crystal & space group & case & functional & remark & formation energy [eV per atom] & experimental value \\
\hline
In2AlNSb2 & I-4m2 & - & PBE+SOC & doubtful: it includes the strain energy of another functional's geometry & 0.18 & - \\
FeCoPt$_4$Ni$_2$ & #47 & 1 + 1 superlattice & r²SCAN & doubtful: it includes the strain energy of another functional's geometry & -0.21 & - \\
NaLiClI & #160 & - & PBE+D3 & - & -1.76 & - \\
La2SbF2Cl & P4mm & - & DFT-LDA & doubtful: it includes the strain energy of another functional's geometry & -2.83 & - \\
In$_3$GaTe$_2$SeS & #156 & 1 + 1 superlattice & MACE-MPA-0+D3(BJ) (machine-learned potential) & - & -0.39 & - \\
Ba$_2$ZrPbO$_6$ & #123 & 2 + 2 superlattice & GGA-PBE & - & -2.47 & - \\
Al$_3$Au & #139 & - & r²SCAN & - & -0.10 & - \\
Sn$_2$S$_3$Se & #156 & - & PBE+D3(BJ) & - & -0.48 & - \\
Lu$_2$PBi & #166 & - & PET-OMat-S (machine-learned potential) & - & -1.11 & - \\
VAsBr & - & freestanding sheet & MACE-MPA-0 (machine-learned potential) & doubtful: it includes the strain energy of another functional's geometry & -0.37 & - \\
TaNbC$_2$ & #187 & - & GGA-PBEsol & doubtful: it includes the strain energy of another functional's geometry & -0.48 & - \\
CoNiAg$_2$Cu$_4$ & #129 & 2 + 2 superlattice & GGA-PBEsol & - & 0.22 & - \\
MgCdSe$_2$ & #122 & - & revPBE & - & -0.96 & - \\
NiNbMo$_2$ & #225 & - & RPBE & doubtful: it includes the strain energy of another functional's geometry & 0.21 & - \\
CoPtNi$_4$Cu$_2$ & #156 & 2 + 2 superlattice & GGA-PBE & doubtful: it includes the strain energy of another functional's geometry & 0.08 & - \\
CsLuSe$_2$ & #166 & - & GGA-PBEsol & - & -1.68 & - \\
MnNi$_3$Al$_2$Zn$_2$ & #99 & 2 + 2 superlattice & r²SCAN & doubtful: it includes the strain energy of another functional's geometry & -0.40 & - \\
NaLiAl$_2$S$_4$ & #156 & 2 + 2 superlattice & GGA-PBE & - & -1.05 & - \\
CoPdNi$_2$Ge$_2$Si$_2$ & #6 & 1 + 1 superlattice & r²SCAN & doubtful: it includes the strain energy of another functional's geometry & -0.36 & - \\
cubic antiperovskite Sr$_3$GeO & #221 & - & GGA-PBEsol & - & -1.47 & - \\
ZrWSn$_2$Se$_4$S$_4$ & #3 & 2 + 2 superlattice & r²SCAN & - & -0.70 & - \\
Heusler Co$_2$FeGe & - & - & r²SCAN & doubtful: it includes the strain energy of another functional's geometry & -0.23 & formation enthalpy -46 kJ/mol (give or take 0.022, at 298 K, by direct synthesis calorimetry) \\
AlBNAs & P-6m2 & - & PET-OMat-S+D3(BJ) (machine-learned potential) & - & -0.17 & - \\
LiAgF & #10 & 1 + 1 superlattice & SCAN & doubtful: it includes the strain energy of another functional's geometry & -1.69 & - \\